First-principles data

* Na2ZnTaO4 (P-6m2), N substituting for O (next to 3 Ta), 25% N: DFT-r2SCAN (remark: doubtful: the average over energy may be far from the value at the Fermi level itself, and can even change the other way) density of states within about 0.4 eV of the Fermi level 0.039 states/eV per atom
* Al3PAs2 (P3m1), neutral Li_i, 24-atom cell: WC (remark: doubtful) net spin moment of the cell 0.000 μB, largest spin moment on one atom 0.000 μB
* W3Te5Se, nanosheet: HSE06+D3(BJ)-ATM (remark: doubtful) electron affinity 3.2 eV
* 3C-SiC (110), 6.2 Å film, hydrogen-capped: DFT-PBE ionization potential 5.2 eV
* SiO2 (P1), neutral O vacancy (site 3 of 8), 24-atom cell: DFT-PBE calculated widest gap near the Fermi level 4.983 eV, calculated gap between filled and empty levels 4.983 eV [measured: undoped SiO2 (amorphous): band gap 8.9 eV (approximate)]
* ordered In0.8Ga0.2As0.8Sb0.2 (Cm), neutral As_In (site 2 of 4), 30-atom cell, from the pure elements: MACE-MPA-0 (machine-learned potential) defect formation energy 1.4 eV
* ordered Hf0.5Zr0.5O2 (010) (Pc), 10.1 Å film: SevenNet-0 (machine-learned potential) surface energy 1.5 J/m²
* 3R-WS2 (R3m), nanosheet, 3 layers: DFT (LDA) calculated smallest direct gap 1.704 eV [measured: bulk WS2 (3R, R3m): smallest direct gap 2.06 eV (77 K, A exciton transition energy, exciton binding not added)]
* Hf2ZrCN2 (10-10) (P-3m1), 5.6 Å film: DFT-PBE surface energy 2.7 J/m²
* SnF4 (I4/mmm): MACE-MPA-0+D3(BJ) (machine-learned potential) volume 14 Å³ per atom [measured: volume 13.01 Å³/atom (diffraction)]
* α-Rh2As, neutral Rh_i, 24-atom cell: DFT-r2SCAN largest shift of a host atom 0.059 Å
* ordered In0.5Ga0.5N (Cm): DFT-PBEsol volume 13 Å³ per atom